orthorhombic hafnium tin sulfide HfSnS₄ (I2₁2₁2₁, #24) by DFT-PBE -> mean atomic volume 25.3 Å³/atom
orthorhombic silver vanadium aluminum oxide Ag₂VAlO₄ (Imma, #74) by PBE+U -> largest atomic spin magnetic moment 1.930 μB
orthorhombic lithium titanium oxide Li₂TiO₃ (Immm, #71), +1.12% shear strain between [001] and [100] by DFT-PBEsol -> computed lowest direct bandgap 2.384 eV
GeC2O6 (C2) by MACE-MPA-0+D3(BJ) (machine-learned potential) -> heat of formation -1.29 eV atom⁻¹
Co2FeIn (Fm-3m), on the lattice of Co2FeAl by WC (remark: doubtful) -> density of states N(E) averaged over approximately EF ± 0.2 eV 0.334 states/eV per atom, degree of spin polarisation around EF 16.57 %
trigonal ordered YIn₀.₅Ga₀.₅Se₃ (P3̄m1, #164) by DFT-r2SCAN -> ρ 4.759 g cm⁻³, avg. NN distance rNN 2.771 angstrom, lattice parameter a 4.511 angstrom, c-axis lattice parameter 16.56 angstrom, ⟨d⟩ from the Y site to its 5 NNs 2.721 angstrom
monoclinic magnesium mercury indium silicide Mg₂HgIn₂Si (Pm, #6) by DFT-PBEsol -> ⟨d⟩ from the Si site to its 12 NNs 3.215 angstrom
orthorhombic ordered CaZr₀.₅Ti₀.₅O₃ (Pmm2, #25) by DFT-PBE -> static relative permittivity 24.7
rock-salt ZnTe (Fm-3m) by WC -> heat of formation -0.10 eV atom⁻¹ [measured: ZnTe (F-43m): formation enthalpy -30 kcal/mol (298 K)]
cubic Fe-Mo compound Fe₅Mo₃ (Im3̄m, #229), +2.4% biaxial strain in the (111) plane by DFT-PBE -> total magnetic moment per atom 1.23 μB per atom
NiAs-type CrTe by PET-OMat-S (machine-learned potential) -> mean atomic volume 23.3 Å³/atom [measured: volume 21.31 Å³/atom (diffraction)]
trigonal gallium aluminum antimonide Ga₂AlSb₃ (P3m1, #156) by DFT-PBEsol (remark: doubtful: the gap is so narrow that the bands may be inverted) -> electron effective mass 0.02 mₑ
orthorhombic zirconium tungsten sulfide ZrWS₂ (Pmm2, #25), -3% uniaxial strain along [010], other dimensions held by DFT-PBE -> density of states N(E) averaged over approximately EF ± 0.2 eV 0.497 states/eV per atom, average vF 4.862 10⁵ m/s, uniaxial stress (+ tensile, − compressive) -10.69 GPa
cubic Ni-Ag-Sn compound Ni₂AgSn (Fm3̄m, #225), -3% uniaxial strain along [111] by MS2 -> density of states N(E) averaged over approximately EF ± 0.2 eV 0.518 states/eV per atom, average vF 6.710 10⁵ m/s
YbH2 (Pnma) by DFT-HSE06 (remark: 4f levels left out) -> computed lowest direct bandgap 5.037 eV
MoP (P-6m2) by DFT-r2SCAN -> lowest optical phonon frequency at Γ (imaginary shown as negative) 396.3 1/cm
SiP2O7 (P63/m), +1.5% biaxial strain in the (0001) plane by DFT-r2SCAN -> computed lowest direct bandgap 6.693 eV
SnSi3S8 (C2), +1.8% shear strain between [010] and [001] by PW91 -> electron effective mass 0.62 mₑ
ScAlB2N4 (P1), P1 order with 56% unlike pairs by MACE-MPA-0 (machine-learned potential) (remark: doubtful: the cells may differ in a second way, such as a distortion that only some of them made, so their differences needn't come from the stated change) -> mean atomic volume 11.1 Å³/atom
cubic magnesium silver telluride Mg₃Ag₂Te₄ (P4̄3m, #215) by LAK -> Hill-averaged shear modulus GH 15.72 GPa, Hill-averaged Young's modulus 41.36 GPa, elastic tensor component C11 50.49 GPa, elastic tensor component C12 30.83 GPa, elastic tensor component C44 21.53 GPa
AlMn₂B₂ MAB phase by SCAN (remark: doubtful: it includes the strain energy of another functional's geometry) -> heat of formation -0.39 eV atom⁻¹
tetragonal Lu-Re-Al compound LuRe₄Al₈ (I4/mmm, #139), at 4 GPa by DFT-PBE -> density of states N(E) averaged over approximately EF ± 0.4 eV 0.363 states/eV per atom
trigonal yttrium scandium titanium oxide YScTi₂O₆ (P3̄m1, #164) by DFT-PBE -> mean atomic volume 12.3 Å³/atom
orthorhombic ordered Zr₀.₅Ti₀.₅VO₄ (C222, #21), -1.5% uniaxial strain along [100] by DFT-r2SCAN -> total magnetic moment per atom 0.17 μB per atom